DFT results

Calculations on rock salt TaC with r2SCAN yield a density of states within about 0.4 eV of the Fermi level of 0.289 states/eV per atom.
Calculations on a neutral H interstitial in MgCd4ZnSe6 (Pm) (24-atom cell, from the pure elements) with MACE-MPA-0+D3(BJ) (machine-learned potential) yield a defect formation energy of 1.24 eV.
Calculations on ZrTiO4 (Pc) with PBE yield a calculated smallest direct gap of 2.908 eV. As measured, ZrTiO4 (alloy, Pbcn) has a band gap of 3.65 eV (diffuse reflectance at room temperature).
With PBEsol, we obtain for NaLaHfZrO6 (Cm) a mean electron mass of 1.06 electron masses.
Calculations on Zn5Se2Te3 (R3m) with PBEsol yield a hole mass (harmonic mean over directions) of 0.202 m_e, a shear modulus (Hill average) of 25.32 GPa, a Young's modulus (Hill average) of 65.89 GPa, an elastic constant C11 of 94.57 GPa and an elastic constant C12 of 37.90 GPa.
Calculations on a (010) slab of oP10-FeB4 (7.9-Å-thick slab) with PBE (remark: doubtful) yield a work function of 5.76 eV.
Calculations on CdZn4S4Se (R3m) with PBE (remark: doubtful: it includes the strain energy of another functional's geometry) yield an energy of formation of -0.76 eV per atom.
With PBEsol, we obtain for a neutral vacant In site (VIn) (site 1 of 4) in In4Ga3AlN8 (Cm) (32 atoms/cell) a mean outward shift of the defect site's first shell of neighbours of 0.091 Å and a largest shift of a host atom of 0.175 Å.
With PBEsol, we obtain for Cd substituting for Au (next to 5 In and 3 Sn) in Au2In3Sn (R-3m) (8.33% Cd) a density of states within about 0.4 eV of the Fermi level of 0.336 states/eV per atom.
With r²SCAN+rVV10, we obtain for a sheet of TiOBr (Pmmn) (1 layer) (remark: doubtful: it includes the strain energy of another functional's geometry) an energy of formation of -2.46 eV per atom.
With PBE+D3(BJ), we obtain for MgZnCl4 (C2/m) an energy of formation of -1.59 eV per atom.
With PBE+D3(BJ), we obtain for P substituting for S (site 1 of 3) in Sn4S3Se5 (Pm) (1 in 6) (remark: doubtful) a substitution energy of 1.75 eV.
Calculations on a sheet of NbMoSe4 (Pmma) (1L nanosheet) with LDA yield a density of states within about 0.2 eV of the Fermi level of 0.689 states/eV per atom.
Calculations on In replacing Mg (InMg) in Mg2Pt3O8 (R-3m) (site fraction 1/4) with PBEsol yield a lattice constant a of 6.068 Å, a lattice constant c of 14.66 Å, a mean distance from the doped site to its 6 nearest neighbours of 2.236 Å and a change in volume per atom of 2.333 %.
With PBE, we obtain for a (001) slab of monoclinic AgO (8.1-Å-thick slab) a work function of 6.04 eV.
With PET-OMAD-S (machine-learned potential), we obtain for a (001) slab of ZrS (P4/nmm) (5.4-Å-thick slab) a surface energy of 0.26 J/m².
With MACE-MPA-0 (machine-learned potential), we obtain for Al replacing Si (AlSi) in α-Pt2Si (site fraction 1/8) (remark: doubtful) a substitution energy of -0.45 eV.
With r²SCAN+D3(BJ), we obtain for a neutral vacant Sn site (VSn) (next to 4 Sn) in Ge2Sn3 (C2/m) (30-atom cell, Sn-rich growth conditions) a defect formation energy of 1.49 eV.
Calculations on a sheet of HfSnZr2O8 with SevenNet-0+D3(BJ) (machine-learned potential) yield an energy of formation of -2.72 eV per atom.
Calculations on L10 AgPd (P4/mmm) with revTPSS yield a density of states within about 0.4 eV of the Fermi level of 0.534 states/eV per atom, a Drude plasma energy (mean over directions) of 6.949 eV, a Drude plasma energy (in the basal plane) of 7.165 eV, a Drude plasma energy (along c) of 6.497 eV, a resistivity times mean free path, ρλ (mean over directions) of 9.076 10⁻¹⁶ Ω m² and a resistivity times mean free path, ρλ (in the basal plane) of 8.158 10⁻¹⁶ Ω m².
With PBE, we obtain for Fe4Pt4NiPd3 (P1) a density of states within about 0.4 eV of the Fermi level of 0.880 states/eV per atom, a spin polarisation near the Fermi level of -49.31 %, a largest spin moment on one atom of 3.096 μB and an energy of mixing from FePtNi and FePtPd in the Cm structure of 19.11 meV/atom.
Calculations on zinc blende GaN (F-43m) with PBE0@PBE yield a calculated band gap of 3.39 eV. Experimentally, it has a band gap of 3.3 eV (zincblende, 0 K).
With PBEsol, we obtain for As replacing Se (AsSe) in RbCeOSe (Pmm2) (12.5% As-doped, at a (001) biaxial strain of +1.2% (ordered structure's axes)) a lattice constant a of 4.001 Å, a lattice constant b of 5.483 Å, a lattice constant c of 5.599 Å, a mean distance from the doped site to its 2 nearest neighbours of 2.832 Å and a change in volume per atom of 0.209 %.
With PBE, we obtain for a (100) slab of FeCo2Ni2 (C2/m) (10.6-Å-thick slab) a calculated band gap of 0.00 eV.
With PBE+D2, we obtain for Al8C4SO3 (R3m) (remark: doubtful: it includes the strain energy of another functional's geometry) an energy of formation of -0.94 eV per atom.
Calculations on Cd2TeS (P4/mmm) with r2SCAN yield a density of 6.530 g/cm³, a mean distance to the nearest neighbour of 2.893 Å, a mean distance from Te to its 6 nearest neighbours of 2.902 Å and a mean distance from S to its 6 nearest neighbours of 2.902 Å.
With LDA, we obtain for a (100) slab of NbO2 (C2/m) (18.5-Å-thick slab) a density of states within about 0.2 eV of the Fermi level of 0.321 states/eV per atom.
Calculations on Pb2TiSnO6 (Amm2) with PBE yield a mean electron mass of 0.44 electron masses.
With PET-OMat-S+D3(BJ) (machine-learned potential), we obtain for Sn replacing As (SnAs) (site 1 of 2) in Al5P3As2 (R3m) (site fraction 1/8) a substitution energy of 2.33 eV.
With PBE+D3(BJ), we obtain for Br replacing S (BrS) (site 2 of 2) in Zr3S2Se4 (R3) (site fraction 1/8) a calculated widest gap near the Fermi level of 0.340 eV and a calculated gap between filled and empty levels of 0.000 eV.
With WC, we obtain for a (11-20) slab of MgCdSSe (R3m) (4.2-Å-thick slab) an electron affinity of 3.43 eV.
Calculations on the (100) surface of HfZrAs4 (Pmn21) (7.3 Å film) with PBEsol yield a work function of 4.52 eV.